- SnGe3S4 [Pm], -2.4% biaxial strain in the (001) plane: hybrid DFT (HSE06) calculated band-gap energy 1.0 eV [measured: Ge0.75Sn0.25S (Pnma): band gap 1.4 eV (nanostructure, diffuse reflectance)]
- orthorhombic Ti$_2$ZnGe$_3$ [Amm2, #38], +2% isotropic strain within the (100) plane: hybrid DFT (HSE06) calculated band-gap energy 0.0 eV
- cubic Pt$_2$CuZn [Fm-3m, #225]: hybrid DFT (HSE06) calculated band-gap energy 0.0 eV
- rhombohedral Al$_5$N$_2$AsSb$_2$ [R3m, #160]: HISS (remark: doubtful: it relaxed to a cell whose proportions differ from the given one's by over 8%) calculated band-gap energy 0.0 eV
- orthorhombic ordered Sn$_{0.5}$Si$_{0.5}$O$_2$ [Cmmm, #65], -4.5% isotropic strain within the (001) plane: hybrid DFT (HSE06) calculated band-gap energy 4.9 eV
- Hg2SiGePAs3 [P1]: DFT-PBEsol calculated band-gap energy 0.0 eV
- orthorhombic Hg$_2$MgSe$_2$Te [Immm, #71]: hybrid DFT (HSE06) calculated band-gap energy 0.0 eV
- cubic Co$_3$Si [Pm-3m, #221]: HSE12s calculated band-gap energy 0.0 eV [measured: Co3Si (phase not stated): band gap 0 eV (metallic, no gap)]
- rhombohedral Ca$_3$La$_2$ [R-3m, #166], at a pressure of 8 GPa: DFT (LDA) calculated band-gap energy 0.0 eV
- Ag2CdGeSe3Te [Cm], +1.6% biaxial strain in the (010) plane, other dimensions held: vdW-DF2 calculated band-gap energy 0.0 eV
- triclinic Ga$_3$NPBi [P1, #1]: DFT-PBEsol calculated band-gap energy 0.0 eV
- monoclinic AgBO$_2$ (silver metaborate) [C2/m, #12]: evGW0@r2SCAN calculated band-gap energy 4.0 eV